Crystal & Symmetry & System & experiment & Method & Remark & Volume [Å³/atom] \\
\hline
C22H4F8O2 & P-1 & at 4 GPa & C22H4F8O2 (P-1) at ambient pressure: volume = 11.08 Å³/atom (296 K, diffraction) & PET-MAD-S 1.6+D3(BJ) (machine-learned potential) & - & 9.0 \\
AgCuSi4P6 & Cm & - & - & SG4 & - & 18.2 \\
ZrFeMnGe2 & I-4m2 & biaxial ε∥ = +2%, (110) plane & - & PBEsol & - & 15.2 \\
VBr3 & C2/m & - & - & r2SCAN+D3(BJ) & - & 27.1 \\
CO2 & P42/mnm & - & CO2 (Pa-3): volume = 14.82 Å³/atom (150 K, diffraction) & LDA & - & 12.0 \\
As2S3 (arsenious sulfide) & P-1 & biaxial ε∥ = -1%, (001) plane & unstrained As2S3 (P-1): volume = 24.42 Å³/atom (diffraction) & r2SCAN+D3(BJ) & - & 24.2 \\
Pt2Zr & Immm & - & - & SevenNet-0 (machine-learned potential) & - & 17.7 \\
MoNbN2 & R-3m & under 9 GPa pressure & - & r2SCAN & - & 10.2 \\
AlCo2Ta2As & Fdd2 & - & - & r2SCAN & - & 15.3 \\
Ti2NbO6 & P-31m & - & - & PBEsol & doubtful & 10.5 \\
SnInAu8Pd2 & P-1 & biaxial ε∥ = -2.25%, (001) plane & - & PBEsol & - & 17.1 \\
NbOBrI2 & C2/m & at 4 GPa & - & vdW-DF-cx & - & 25.0 \\